Calculated properties

EuReH9 (Cmcm) was studied in r2SCAN, where its mean atomic volume equals 8.8 Å³ per atom.
Within r2SCAN, Zn9Pd3Ba (C2/m) is found to have a mean atomic volume of 16.8 Å³ per atom.
InAu (Cmcm) was studied in r2SCAN, where its mean atomic volume equals 21.0 Å³ per atom.
RuTa2Zr (Immm) was studied in r2SCAN, where its mean atomic volume equals 17.7 Å³ per atom.
Experimentally, CaMg2Cl6·12H2O (R-3) has a volume of 11.41 Å³/atom (diffraction). Within r2SCAN+rVV10, CaMg2Cl6·12H2O (R-3) is found to have a mean atomic volume of 11.0 Å³ per atom.
Within r2SCAN+rVV10, C8H12MgN2O8 (P21/c) is found to have a mean atomic volume of 8.0 Å³ per atom.
Cd2MgK3Cl9 (P-3m1) was studied in r2SCAN+rVV10, where its mean atomic volume equals 26.3 Å³ per atom.
TcCaO4 (I41/a) was studied in r2SCAN, where its mean atomic volume equals 12.9 Å³ per atom.